Computed values

LDA predicts that ZrCuAl2 (No. 12) has a density of states within about 0.4 eV of the Fermi energy of 0.332 states/eV per atom.
LDA gives Ni substituting for Mg in MgAl2O4 (Cmcm) (1 in 6) (remark: doubtful: it includes the strain energy of another functional's geometry) a substitution energy of 4.81 eV.
PBEsol gives the (100) face of W4Mo (No. 87) (7.0 Å film) a vacuum work function of 4.36 eV.
HSE06 gives AgTeCl2F4 (I4/mmm) (remark: doubtful: it includes the strain energy of another functional's geometry) a formation enthalpy of -1.34 eV/atom.
HSE06+D3(BJ) predicts that AlTaSeS3 (C2/m) (remark: doubtful: it includes the strain energy of another functional's geometry) has an energy of mixing ΔE_mix (reference states: AlTaS4 and AlTaSe4, both in space group P2/m) of 0.612 meV per atom.
r2SCAN predicts that Y-site Ag in Y3ScO6 (No. 148) (1 in 12) has a substitution energy of 10.77 eV.
PBEsol gives LaZn2GaAl (No. 44) a density of states within about 0.2 eV of the Fermi energy of 0.289 states/eV per atom, a modulus of rigidity (Hill average) of 53.28 GPa, a VRH Young's modulus of 131.5 GPa, a VRH Poisson's ratio of 0.234, a longitudinal acoustic velocity (polycrystalline average) of 4.911 km/s and a vt (polycrystal) of 2.893 km/s.
HSE06 gives a film, in (11-20) orientation, of NiF3 (nickel trifluoride) (about 10 Å thick, with Br for the outermost F) (remark: doubtful) a computed VBM–CBM gap of 0.90 eV.
optB88-vdW gives the neutral Si self-interstitial in Ca3Cu4Si2 (No. 12) (27-atom cell, from the pure elements) (remark: doubtful: it includes the strain energy of another functional's geometry) an E_f of 0.11 eV.
HSE06 predicts that the (010) face of Lu2Si2O7 (lutetium pyrosilicate) (No. 14) (15.9 Å film) has a computed VBM–CBM gap of 5.74 eV. As measured, bulk Lu2Si2O7 (C2/m) has an optical gap of 7.15 eV (10 K, exciton peak in synchrotron VUV luminescence excitation).
LDA predicts that a sheet of Zr2VSe6 has a density of states within about 0.4 eV of the Fermi energy of 0.459 states/eV per atom, a spin polarization near the Fermi level of 74.73 % and a maximum site-projected spin moment of 1.403 Bohr magnetons.
r2SCAN predicts that Si-site Ga in TiSiO4 (titanium orthosilicate) (No. 216) (1 in 4) has a substitution energy of 5.98 eV.
SOGGA predicts that La2Pt3InSi4 (No. 115) has a density of states within about 0.4 eV of the Fermi energy of 0.316 states/eV per atom.
mBEEF predicts that MnFeGe (No. 62) (remark: doubtful: it includes the strain energy of another functional's geometry) has a formation enthalpy of -0.22 eV/atom.
r2SCAN predicts that O-site B in tetragonal barium peroxide (No. 139) (1 in 16) has a computed largest gap near EF of 2.150 eV and a computed energy gap between occupied and unoccupied states of 0.000 eV.
HSE06 predicts that Tl-site Cd in TlCuHfSe3 (No. 63) (25% Cd) has a computed energy gap between occupied and unoccupied states of 0.338 eV, a net μ_spin per cell of 0.998 Bohr magnetons and a maximum site-projected spin moment of 0.270 Bohr magnetons.